DFT results

Formula, Symmetry, System, lab value, Method, Remark, Result
ZrBi, Cmcm, -, -, vdW-DF-cx, -, density 10.12 g/cm³; energy above competing phases 13 meV/atom; states at Fermi level 0.62 per eV per atom
GdBO3, C2/c, -, "saturation moment per atom = 1.32 μB (powder, 2 K, magnetisation saturated in 9 T)", DFT (r2SCAN), the magnetic order is undecided, net magnetic moment 0.47 μB per atom
orthorhombic Ca3Ga4O9, Cmm2, -, -, DFT (r2SCAN), -, electronic permittivity by r2SCAN 3.29
monoclinic Ti5Mo3, C2/m, -, -, r2SCAN+rVV10, the magnetic order is undecided, largest atomic moment 0.30 μB; magnetisation 0.00 T; size of the spin polarisation at Fermi level 0.00 %; lead of parallel spins over the best other order -3 meV per magnetic atom
orthorhombic La2PdSe3, Pnma, -, -, r2SCAN+rVV10, -, bulk modulus 75 GPa
monoclinic YCrO4F, P21/c, -, -, r2SCAN+U, -, formation energy -2.80 eV per atom
monoclinic ZnRuO4, P2/c, "gap: HSE06, wavelength: 193, period: 100, width: 30, height: 100", -, "Meep, on r2SCAN with the gap of HSE06", -, wire-grid extinction ratio at 193 nm 25.2 dB; wire-grid transmittance at 193 nm 42 %
gamma-Mg2SiO4, -, -, "Mg2SiO4 (forsterite, Pnma): band gap = 8.4 eV (single crystal)", DD-r2SCANH, -, theoretical band gap 9.19 eV